Calculated properties

Q: What does PBE+U give for LiYMn3O8 (P3m1)?
A: The formation energy from the elements is -2.3 eV per atom.

Task: estimate the PBEsol result for η-Cu2In (P63/mmc).
Answer: formation energy from the elements 0.1 eV per atom
When it is measured, the formation enthalpy is -24 kJ/mol (η).

Task: estimate the PBE result for trigonal SnIn6Au2 (P-3m1, No. 164) (remark: doubtful: it includes the strain energy of another functional's geometry).
Answer: formation energy from the elements -0.1 eV per atom

Q: What does PBE+U give for hexagonal ZnFe2Rb3F9 (P63/mmc, No. 194)?
A: The formation energy from the elements is -2.8 eV per atom.

Task: estimate the r2SCAN result for fcc scandium(II) hydride.
Answer: formation energy from the elements -0.8 eV per atom
Measurements on it find a formation enthalpy of -48 kcal/mol (from dissociation pressures).

Q: What does LDA give for MgZnO2 (P3m1)?
A: The formation energy from the elements is -2.4 eV per atom.

Q: What does vdW-DF give for tetragonal lithium chloride (LiCl) (I4/mmm, No. 139)?
A: The formation energy from the elements is -2.0 eV per atom.
In the lab, LiCl (Fm-3m) shows a formation enthalpy of -2.117 eV/atom (compiled standard enthalpy).

Task: estimate the rSCAN result for Mn3AlC (Pm-3m) (spins ferromagnetic) (remark: doubtful: it includes the strain energy of another functional's geometry).
Answer: formation energy from the elements -0.1 eV per atom

Q: What does MACE-MPA-0 (machine-learned potential) give for cubic copper monoselenide (CuSe) (Fm-3m, No. 225)?
A: The formation energy from the elements is -0.1 eV per atom.
In experiments on CuSe (P63/mmc), the formation enthalpy is -41 kJ/mol (298 K, thermochemical tables).

Task: estimate the PET-OMat-S (machine-learned potential) result for MnPtAs (F-43m).
Answer: formation energy from the elements -0.3 eV per atom

Q: What does PBE give for hexagonal MoVTe4 (P-6m2, No. 187) (remark: doubtful: it includes the strain energy of another functional's geometry)?
A: The formation energy from the elements is -0.3 eV per atom.

Q: What does LDA give for B1-MoN (Fm-3m) (remark: doubtful: it includes the strain energy of another functional's geometry)?
A: The formation energy from the elements is -0.6 eV per atom.
In experiments on MoN (phase not stated), the formation enthalpy is -17 kcal/mol.

Q: What does LDA give for CoNi2Si6 (P-3m1) (remark: doubtful: it includes the strain energy of another functional's geometry)?
A: The formation energy from the elements is -0.5 eV per atom.

Q: What does PBEsol give for orthorhombic Sn2AuAg5 (Pmm2, No. 25) (remark: doubtful: it includes the strain energy of another functional's geometry)?
A: The formation energy from the elements is -0.1 eV per atom.

Task: estimate the PBEsol result for LaZrAl8 (C2/m).
Answer: formation energy from the elements -0.2 eV per atom

Task: estimate the RPBE result for hexagonal SnZnNa (P63/mmc, No. 194) (remark: doubtful: it includes the strain energy of another functional's geometry).
Answer: formation energy from the elements -0.1 eV per atom

Task: estimate the SevenNet-l3i5 (machine-learned potential) result for orthorhombic Ni2Pd3PtFe2 (Pmm2, No. 25).
Answer: formation energy from the elements -0.1 eV per atom

Task: estimate the PET-OMat-S (machine-learned potential) result for rhombohedral Ti2Hf3CN4 (R3m, No. 160).
Answer: formation energy from the elements -1.6 eV per atom

Q: What does LDA give for tetragonal HfFe2SrO6 (P4/mmm, No. 123)?
A: The formation energy from the elements is -2.4 eV per atom.

Q: What does SCAN give for Ba2Ge2S3Se3 (C2/m) (remark: doubtful: it includes the strain energy of another functional's geometry)?
A: The formation energy from the elements is -0.9 eV per atom.

Task: estimate the LDA result for hexagonal AgNi (P-6m2, No. 187).
Answer: formation energy from the elements 0.3 eV per atom

Q: What does PBE give for tetragonal NbTaK2O6 (P4/mmm, No. 123) (remark: doubtful: it includes the strain energy of another functional's geometry)?
A: The formation energy from the elements is -2.6 eV per atom.

Task: estimate the PBEsol result for tetragonal TiHf2SiO8 (I-4m2, No. 119).
Answer: formation energy from the elements -3.2 eV per atom

Task: estimate the rev-vdW-DF2 result for cubic SnIn2Li (Fm-3m, No. 225).
Answer: formation energy from the elements -0.1 eV per atom